Formula  Symmetry  Case  Method  Volume [Å³/atom]  observed
C2H9N4O4P  #9  -  r2SCAN+D4  8.9  volume = 9.31 Å³/atom (293 K, diffraction)
Hf4Ru5Zn  #123  under an applied pressure of 5 GPa  PET-MAD-S 1.6 (machine-learned potential)  15.8  -
La6Sn3O2  #139  (001) biaxial strain, ε = +2.4%  BEEF-vdW  30.7  -
Zr4C2NO  P2/m  -  r²SCAN  12.6  -
Cd2SiGeP3Bi  #1  -  GGA-PBEsol  24.0  -
zircon-type scandium vanadate  -  -  HSE  11.7  volume = 11.79 Å³/atom (296 K, diffraction)
Sc4Pt3In  R-3m  -  GGA-PBEsol  18.3  -
PtSc2SnO6  R3  -  HSE  12.2  -
Ru5Pt4  #139  +3% [110] uniaxial strain  SevenNet-l3i5 (machine-learned potential)  14.7  -
Ca2BiTaO6  #225  -  MACE-MPA-0 (machine-learned potential)  15.7  -
Mg2PSb3  Cmc21  -  r²SCAN  31.2  -
ScInSeTe2  #166  -  r2SCAN+D3(BJ)  28.5  -
LiHfRhPb  #216  -  HSE  17.0  -
ordered Mg0.5Zn0.5Se  #187  +1% [0001] uniaxial strain  PBEsol+D3(BJ)  22.5  -
Ca2Cu2Cr2TeS5  Pm  -  GGA-PBEsol  18.5  -
C10H2CuF12O4  #2  under an applied pressure of 1 GPa  r2SCAN+D3(BJ)  10.7  C10H2CuF12O4 (P-1) at ambient pressure: volume = 12.02 Å³/atom (100 K, diffraction)
CaNi5AlGa  #63  -  GGA-PBEsol  12.8  -
Ag2Li2TiS4  #121  -2% [001] uniaxial strain  HSE  21.2  -
ordered BaI1.5Br0.5  #164  -  r²SCAN  40.2  -
LaAg4Al2  #139  -  BEEF-vdW  20.2  -
CdMnSe2  Cm  +1.6% biaxial strain in the (001) plane  PET-OMat-S (machine-learned potential)  28.2  -
Cs2GeClBr3  Immm  -3% biaxial strain in the (001) plane  PET-OMAD-S (machine-learned potential)  34.4  -
Cu2ZrO3  P21/m  -  r2SCAN+D3(BJ)  12.4  -
SnTe (tin telluride)  #194  -  GGA-PBEsol  31.5  SnTe (Fm-3m): volume = 31.55 Å³/atom (diffraction)
C2H8IN  #12  -  PET-OMAD-S+D3(BJ) (machine-learned potential)  10.3  -
Mn4CoAl5  #123  -  r²SCAN  13.0  -
V7Mo  #123  -  HSE  13.3  -
ordered Hf0.75Ti0.25Fe  #123  -  SevenNet-l3i5 (machine-learned potential)  14.8  -
BiSbSi2O7  C2  -  r²SCAN  13.5  -
CrRu2MoN4  #164  -  GGA-PBEsol  9.3  -
Cs2SnGeI6  R3m  -1% uniaxial strain along [11-20]  GGA-PBEsol  42.8  -
UPd2Ga2  #139  -  MACE-MPA-0 (machine-learned potential)  18.6  -